DFT results

DFT (r2SCAN) run on Au [Fm-3m], -0.75% uniaxial strain along [111] (remark: doubtful: the cell may not be fully relaxed) finished: phonon-limited basal-plane resistivity at 300 K = 2.915 micro-ohm cm, ρph(300 K) along c = 2.815 micro-ohm cm, electron-phonon mass enhancement parameter λ = 0.211, electron mean free path at 300 K = 30.67 nm; vs measured: unstrained Au (Fm-3m): resistivity = 2.2 μΩ cm (bulk value), electron–phonon coupling constant = 0.13 (femtosecond pump-probe reflectivity)
LAK run on Rb3VO4 [P-43m] finished: E_f = -2.3 eV/atom
r2SCAN+SOC run on Mg2YCo2 [I4/mmm] finished: near-Fermi-level density of states (DOS, window half-width ≈ 0.2 eV) = 0.838 states/eV per atom, maximum local spin moment = 1.632 μB, largest absolute orbital contribution to an atom's magnetic moment = 0.102 μB
hybrid DFT (HSE06) run on manganese telluride [Cmc2_1], uniaxial strain ε = +0.8% along [100] finished: total magnetic moment per atom = 0.0 μB per atom
EAM (force field) run on ZrW2Mo5 [I4/mmm] finished: bulk modulus B0 = 259 GPa
EAM (force field) run on Co4Pt5 [I4/mmm] finished: lowest optical phonon frequency at Γ (imaginary shown as negative) = 92.85 cm⁻¹
hybrid DFT (HSE06) run on HgCdZn2Se4 [Pmm2] finished: computed minimum direct band gap = 1.270 eV
SCAN run on MgZnO2 [P3m1], ε_biax = -2% in the (0001) plane finished: computed minimum direct band gap = 2.044 eV; vs measured: MgZnO2 (alloy, P63mc): band gap = 4.5 eV (film)